compound & space group & system & theory & calculated lowest direct bandgap [eV] & measured \\
\hline
CdZnSSe & P3m1 & at 4 GPa & r2SCAN & 1.236 & Cd0.5Zn0.5S0.5Se0.5 (wurtzite, P63mc): band gap 2.43 eV (film, 300 K, optical transmission) \\
pyrite-type SiO2 & Pa-3 & at 8 GPa & TPSS & 4.639 & SiO2 (P42/mnm) at ambient pressure: optical gap 8.75 eV (single crystal, 290 K, optical absorption threshold) \\
Cs$_{4}$P$_{2}$S$_{5}$ & Cm & - & HSE06 & 3.107 & - \\
zinc silicon nitride & R3m & - & HSE06@PBE & 2.026 & - \\
Sc$_{2}$InN$_{3}$ & I4/mmm & -0.75% uniaxial strain along [110] & PBEsol & 0.459 & - \\
cuprite (copper(I) oxide) & - & +4.5% uniaxial strain along [110] & GW (G0W0 from PBE) & 0.964 & unstrained Cu2O (Pn-3m): band gap 2.17 eV (300 K, direct) \\
Rb2SnF6 & P-3m1 & - & PBE & 5.299 & - \\
InGa$_{3}$N$_{4}$ & P3m1 & - & GW (G0W0 from PBE) & 1.466 & In0.25Ga0.75N (alloy, wurtzite, P63mc): band gap 2.71 eV (film, spectroscopic ellipsometry) \\
YTaO4 & P-4m2 & - & GW (G0W0 from PBE) & 4.088 & YTaO4 (C2/c): band gap 5.0 eV (transmittance) \\
Ga$_{3}$AlAs$_{4}$ & P3m1 & +2.4% uniaxial strain along [0001] & PBE0 & 1.858 & Ga0.75Al0.25As (alloy, F-43m): band gap 1.81 eV (film, 300 K, direct, reflectivity) \\
SnZn$_{2}$SeTe$_{2}$ & Cm & - & HSE06@PBE & 1.122 & - \\
CsCl-type rubidium bromide & Pm$\bar{3}$m & +2.25% uniaxial strain along [110], other dimensions held & r2SCANh & 5.645 & unstrained RbBr (Fm-3m): band gap 7.7 eV (single crystal) \\
CuAu-ordered GaAlN$_{2}$ & - & -2% uniaxial strain along [001] & PBEsol & 2.872 & - \\
Mg$_{3}$ZnO$_{4}$ & Pm$\bar{3}$m & -1.6% biaxial strain in the (001) plane & HSE06@PBE & 4.991 & - \\
β-Ge3N4 & P63/m & -1.2% biaxial strain in the (0001) plane & PBE & 2.027 & - \\
GeSi2 & C2/m & - & HSE06 & 1.729 & - \\